Crystal & Symmetry & Functional & Result & measured \\
\hline
C49 HfGe$_2$ & - & r²SCAN & cell volume per atom 17.8 Å³/atom & volume = 18.03 Å³/atom (diffraction) \\
GdZnSn & P6$_3$/mmc, No. 194 & r²SCAN & max. atomic moment 7.12 μB; saturation magnetisation μ_0M_s 0.00 T; magnitude of the spin polarization at the Fermi level 0.00 %; FM stabilisation energy against the most favourable competing order -8 meV per magnetic atom & - \\
Sr3Y2Ge3O12 & Ia-3d & HSE06 & cell volume per atom 14.1 Å³/atom & - \\
KAu(SO4)2 & C2/c & r2SCAN+rVV10 & total magnetic moment per atom 0.00 Bohr magnetons per atom & - \\
Mg4CdSe5 & R3m & r2SCAN+rVV10 & bulk modulus B$_0$ 51 GPa & - \\
ScMn$_2$ & Cmcm, No. 63 & r²SCAN & formation energy per atom -0.13 eV/atom & - \\
SnGeS$_3$ & P2$_1$/c, No. 14 & TASK & calculated band gap E$_g$ 2.15 eV & band gap = 2.23 eV \\
Ca$_2$HfO$_4$ & Pbca, No. 61 & r²SCAN & shear modulus G 67 GPa; elastic modulus (E) 173 GPa & - \\
Y$_3$CoO$_6$ & R-3, No. 148 & r²SCAN & bulk modulus B$_0$ 157 GPa & - \\
chalcopyrite AgAlTe$_2$ & - & DD-r2SCANH with spin-orbit coupling & calculated band gap E$_g$ 2.19 eV & band gap = 2.35 eV (chalcopyrite) \\
Ca$_3$Bi$_4$ & Fdd2, No. 43 & r²SCAN & cell volume per atom 32.2 Å³/atom & - \\
BaCu$_2$Ga & P6$_3$/mmc, No. 194 & r²SCAN & ρ 6.17 g/cm3; decomposition energy (negative if stable) 4 meV atom⁻¹; cohesive energy 3.42 eV/atom; D(E$_F$) 0.48 per eV per atom & - \\